PET-MAD-S 1.6 (machine-learned potential) run on Nb4SiCN2 [I4/mmm, tetragonal] finished: cell volume per atom = 12.5 Å³/atom
PET-OMat-S (machine-learned potential) run on orthorhombic NiGe finished: cell volume per atom = 13.6 Å³/atom; vs experimental value: volume = 13.40 Å³/atom (diffraction)
PBE+D3(BJ) run on ZrI4 [P2/c] (remark: doubtful) finished: cell volume per atom = 39.8 Å³/atom
DFT-r2SCAN run on CdZn3SeSTe2 [Cm, monoclinic] finished: cell volume per atom = 26.2 Å³/atom